Computed values

1. ZrTiPd2Si2 (No. 115): N12 hole eff. mass (directional harmonic avg.) 0.784 m₀, shear modulus (VRH average) 59.61 GPa, E_VRH 158.8 GPa, C11 251.0 GPa, C12 89.72 GPa
2. La2Mn2CSi2 (No. 12), same cell size and shape as La2Mn2CGe2: PBEsol mean nearest-neighbor separation 2.214 Å, average distance from the Si site to its 3 nearest neighbors 2.315 Å
3. TaTiCo2 (No. 123), -4.5% uniaxial strain parallel to [001]: PBEsol DOS within ~0.2 eV of E_F 1.226 states/eV per atom, ⟨v_F⟩ 3.314 10⁵ m/s, strain energy E_s 6.827 meV atom⁻¹, uniaxial stress σ (positive in tension) -5.533 GPa
4. Pb3Sn2S2Te3 (No. 160): rMGGAC computed direct band gap 0.678 eV
5. PbZn2SnSe4 (No. 47), same cell size and shape as PbZn2SnS4: PBEsol DOS within ~0.2 eV of E_F 0.213 states/eV per atom
6. V5S4Se6 (No. 156): HSE06+D3(BJ) computed E_g 0.00 eV
7. CaAu2GeS2Se2 (No. 5), +2.4% biaxial strain parallel to (100), zero out-of-plane strain: HSE06+D3 electron effective mass m* 0.32 m₀
8. MgPb3TeSe3 (No. 6): PBEsol average distance from the Pb site to its 4 nearest neighbors 3.050 Å
9. Sn5Si3 (P-4m2), +1.12% shear strain between [110] and [001]: GFN1-xTB (tight binding) strain energy E_s 0.242 meV atom⁻¹, shearing stress 0.261 GPa
10. awaruite (Ni3Fe), (111) in-plane biaxial strain of +1.5%: PBEsol cell volume per atom 10.8 Å3/atom [experimental value: unstrained Ni3Fe (Pm-3m): volume 11.14 Å³/atom (diffraction)]
11. BaFeSO6 (P312): PET-OMat-S+D3(BJ) (machine-learned potential) (remark: without LO-TO splitting) highest Γ-point phonon frequency 717 cm^-1
12. Ca4ZnO5 (I4), +0.5% biaxial strain in the (001) plane: r2SCAN computed E_g 3.75 eV
13. Cu3NbO4 (No. 121): r2SCAN lattice constant a 4.651 Å, c-axis length 9.137 Å, mass density 5.840 g/cm³, mean nearest-neighbor separation 1.945 Å
14. CAtN (No. 160), same cell size and shape as CIN: LDA computed E_g 3.69 eV
15. KU2Te6 (No. 71), +0.75% uniaxial strain parallel to [001]: r2SCAN cell volume per atom 35.2 Å3/atom
16. CuPtCo2O4 (No. 13), under an applied pressure of 2 GPa: PBEsol (remark: doubtful: two programs disagree under PBEsol) DOS within ~0.4 eV of E_F 0.542 states/eV per atom
17. Hf2Nb2WC5 (No. 160), (0001) in-plane biaxial strain of +1.6%: r2SCAN lattice constant a 3.245 Å, c-axis length 38.67 Å, mass density 11.11 g/cm³, mean nearest-neighbor separation 2.262 Å, shortest C–neighbor distance in the first coordination shell 2.221 Å, longest C bond length in the first coordination shell 2.316 Å
18. zinc-blende SiGe (F-43m), -2.4% uniaxial strain along [001]: GFN1-xTB (tight binding) strain energy E_s 3.177 meV atom⁻¹, uniaxial stress σ (positive in tension) -1.784 GPa
19. Mo4CrMn3 (No. 123): PBEsol magnetization M 0.00 Bohr magnetons per atom
20. Zr3Pd2Ni2Bi2P2 (Pm): PBEsol E_form -0.74 eV per atom
21. sodium hexafluorozirconate (No. 162): WC+SOC computed direct band gap 7.115 eV
22. Cd6S5Te (No. 146), -0.5% uniaxial strain parallel to [1-100]: r2SCAN computed E_g 1.36 eV
23. MoReIrGe (No. 216): LDA incompressibility 292 GPa
24. bismuth oxyfluoride (No. 166): r2SCAN cell volume per atom 15.5 Å3/atom [experimental value: BiOF (P4/nmm): volume 14.57 Å³/atom (diffraction)]
25. ZnV2Se4 (No. 12), +1.5% biaxial strain parallel to (001), zero out-of-plane strain: PBEsol DOS within ~0.2 eV of E_F 0.516 states/eV per atom, strain energy E_s 3.970 meV atom⁻¹, average in-plane stress (σ_xx + σ_yy)/2 (tensile > 0) 2.567 GPa
26. K2TaAlO6 (No. 225), -3% uniaxial strain parallel to [001]: HSE06 DOS within ~0.2 eV of E_F 0.433 states/eV per atom, strain energy E_s 9.435 meV atom⁻¹, uniaxial stress σ (positive in tension) -9.006 GPa
27. MnTaMoIr (No. 131): PBEsol (remark: doubtful) magneto-crystalline anisotropy energy per atom (positive values indicate an easy axis) 0.016 meV atom⁻¹, magneto-crystalline anisotropy energy (MAE) per volume (positive values favour an easy axis) 0.172 MJ/m³
28. CaGdSeS (No. 99): SevenNet-0 (machine-learned potential) (remark: not the ground state) E_form -1.97 eV per atom
29. C10H10Cl2N2Pd (No. 12): r²SCAN+SOC (remark: doubtful: it includes the strain energy of another functional's geometry) E_form -0.16 eV per atom
30. AgScF4 (No. 123): PET-MAD-S 1.6+D3(BJ) (machine-learned potential) incompressibility 106 GPa
31. Mn2InAl (No. 123): MACE-MPA-0 (machine-learned potential) cell volume per atom 15.3 Å3/atom
32. NiAs-type niobium monosulfide, under an applied pressure of 2.5 GPa: r2SCAN DOS within ~0.2 eV of E_F 0.649 states/eV per atom, ⟨v_F⟩ 5.399 10⁵ m/s